DFT results

Formula	Space group	System	Theory	Remark	Result	measured
RuCuAl4	R-3m	(11-20) facet, 6.2 Å film	revPBE	-	electronic DOS in a window of about ±0.2 eV centered on the Fermi energy 0.646 states/eV per atom	-
orthorhombic Sb2Se3	-	atomically thin sheet, 1 layer	HSE06@PBE	-	E_vac − E_VBM 5.54 eV	Sb2Se3 (orthorhombic, Pbnm setting, Pnma): ionisation energy = 5.13 eV ((100) face, XPS valence band edge and secondary electron cut-off)
PdNi2	C2/c	(001) facet, 4.2 Å film	PET-OMat-S (machine-learned potential)	-	surface energy γ 1.62 J m⁻²	-
RbAgHfTe3	P21/m	-	DFT (PBEsol)	-	calculated lowest direct bandgap 0.171 eV	-
ZrNBr	Pmmn	sheet, 2 layers	PBE+D3(BJ)	-	E_vac − E_VBM 6.39 eV	-
PbSeO3	P21/m	sheet, 2 layers	r2SCAN+rVV10	-	electron affinity χ 2.29 eV	-
HfPt3S3Se5	Pm	atomically thin sheet, 1 layer	hybrid DFT (HSE06)	-	calculated lowest direct bandgap 1.671 eV	-
InSbTe3	C2/m	atomically thin sheet, 1 layer	PBE+D3(BJ)	-	formation energy -0.10 eV atom⁻¹	-
TaWMo	Fmm2	(010) surface, 9.2 Å film	DFT (PBE)	-	E_vac − EF 4.65 eV	-
In3Ga2As3Sb2	R3m	-	PET-OMat-S+D3(BJ) (machine-learned potential)	-	lowest Γ-point phonon frequency excluding acoustic modes (imaginary reported as negative) 26.43 cm^-1	-
Ga3AlO6	R3	neutral Ga_Al, 40-atom cell, from the pure elements	DFT (PBE)	-	formation energy 3.04 eV	-
GaAlSb2	P3m1	neutral He_i, 36-atom cell, from the pure elements	DFT (PBEsol)	-	formation energy 0.38 eV	-
WMoSe4	C2/m	-	PET-OMat-S+D3(BJ) (machine-learned potential)	-	V/N 19.9 Å³ per atom	-
GeSb2Se4	-	neutral Se vacancy (site 2 of 4) in a sheet, 28-atom cell	PBE0@PBE	doubtful	E_vac − E_VBM 5.24 eV	-
ZrSSe	R3m	atomically thin sheet, 2 layers	DFT (LDA)	doubtful	E_vac − E_VBM 6.51 eV	-
cubic CdTe	-	Ag_Cd, 1 in 16	PET-OMat-S (machine-learned potential)	-	ΔE_sub 0.88 eV	-
K2SbNbO6	Amm2	N_O (next to 2 Nb), 8.33% N	DFT (PBEsol)	doubtful	largest local spin magnetic moment μ_spin 0.479 μB	-
NbWTe4	Cm	sheet, 1 layer	DFT (PBE)	-	E_vac − EF 4.92 eV	-
Bi2InSbS2Te4	-	atomically thin sheet	DFT (r2SCAN)	doubtful	E_vac − E_VBM 5.45 eV	-
Mg4PdZn	C2/m	-	DFT (PBEsol)	-	electronic DOS in a window of about ±0.2 eV centered on the Fermi energy 0.272 states/eV per atom	-
W2Mo2Se3Te5	Pm	-	PBE+D3(BJ)	-	electronic DOS in a window of about ±0.4 eV centered on the Fermi energy 0.305 states/eV per atom	-
3C-GaP	-	-	HSE06@PBE	-	calculated VBM–CBM gap 2.24 eV	band gap = 2.27 eV
fluorite-type PtAl2	Fm-3m	(111) facet, 3.4 Å film	PBEsol+SOC	doubtful: it includes the strain energy of another functional's geometry	surface energy γ 1.27 J m⁻²	-
ε-InSe	-	atomically thin sheet, 2 layers	DFT (LDA)	-	electron affinity χ 4.99 eV	InSe (layered, R3m): electron affinity = 4.45 eV (few layers)